Ga5AlAs6 (gallium aluminum arsenide) [Cm]
functional: PET-OMAD-S (machine-learned potential)
B0: 66 GPa

AlIn5P3As3 [P3m1], +1.8% [11-20]/[1-100] shear strain
functional: DFT (LDA)
remark: doubtful: the gap is so narrow that the bands may be crossed or inverted
computed minimum vertical band gap: 0.118 eV

Ca3SbN [Pm-3m], +2% strain along the [110] axis, no transverse cell relaxation
functional: PET-OMat-S (machine-learned potential)
remark: without LO-TO splitting
maximum zone-center phonon frequency (no LO-TO splitting): 312 cm⁻¹

In2YAlN4 (indium yttrium aluminum nitride) [I-42m]
functional: PET-MAD-S 1.6 (machine-learned potential)
shear modulus (VRH average): 51.17 GPa
aggregate Young's modulus Y (VRH): 137.0 GPa
elastic modulus C11: 195.5 GPa
elastic modulus C12: 121.5 GPa
elastic modulus C13: 125.0 GPa
elastic modulus C33: 151.7 GPa

LiNbO3 [P4mm]
functional: B3LYP
computed energy gap: 3.6 eV
experiment: LiNbO3 (R3c): band gap = 4.0 eV (approximate)

intermetallic Ag6InSn [P4/mmm]
functional: MACE-MPA-0 (machine-learned potential)
elastic modulus C44: 23.82 GPa
Poisson's ratio from the Hill-averaged bulk and shear moduli: 0.383
polycrystalline longitudinal elastic wave velocity vl: 3.075 km/s
transverse elastic wave velocity in the polycrystal: 1.339 km/s
Debye temperature from elastic wave velocities: 167.9 K

intermetallic Zn3Bi2 [Pn-3m]
functional: DFT-PBE
remark: doubtful
density of states within about 0.2 eV of the Fermi energy: 0.285 states/eV per atom

SnSSe [C2/m]
functional: PBE+D3(BJ)
mean atomic volume: 24 Å³/atom

AsSbI6, sheet
functional: DFT-PBE
electron affinity: 4.1 eV

intermetallic Ag4Bi [Ccce]
functional: DFT-PBEsol
formation enthalpy: 0.2 eV per atom

Cs2SnI6 (cesium tin iodide) [Fm-3m]
functional: PBEsol+D3
mean atomic volume: 41 Å³/atom
experiment: volume = 43.67 Å³/atom (293 K, diffraction)

Pb2Mg3SiCl18, two-dimensional crystal
functional: PBEsol+D3(BJ)
formation enthalpy: -1.3 eV per atom